formula  space group  system  measured  functional  remark  calculated E_g^dir [eV]
orthorhombic PrScO3  -  -  band gap 4.74 eV  r2SCAN meta-GGA  4f levels left out  4.88
antifluorite K2Te  -  -  -  B3LYP  -  3.26
rhombohedral As1 Sb1  R3m  -  -  B3LYP  it relaxed far from the starting structure  2.57
orthorhombic Ga1 Gd4 S9 Sb1  Aea2  on the r2SCAN structure  band gap 2.41 eV (orthorhombic)  HSE06 hybrid DFT  -  3.18
hexagonal YAlO3  P63/mmc  on the r2SCAN structure  -  HISS  -  6.73
monoclinic B6 Ba2 H4 O13  P21  on the r2SCAN structure  -  an optimally tuned hybrid with spin-orbit coupling  -  9.13
tetragonal Ba4 Ga4 Se12 Sn1  P-421c  on the r2SCAN+rVV10 structure  band gap 2.16 eV (tetragonal)  TASK  -  2.43
monoclinic Ba3 O13 V4  C2/c  -  -  B3LYP  it relaxed far from the starting structure  4.91
chalcopyrite AgAlTe2  -  -  band gap 2.27 eV  BEEF-vdW  -  1.09
orthorhombic Cd4 I3 P2  Pbca  on the r2SCAN+rVV10 structure  -  G₀W₀@HSE06  -  2.67
rhombohedral Ag1 O3 Ta1  R3c  on the r2SCAN structure  -  DD-r2SCANH with spin-orbit coupling  -  3.74
monoclinic Ga4 S7 Sn1  Pc  -  band gap 3.1 eV  HSE06, corrected for spin-orbit coupling  -  3.38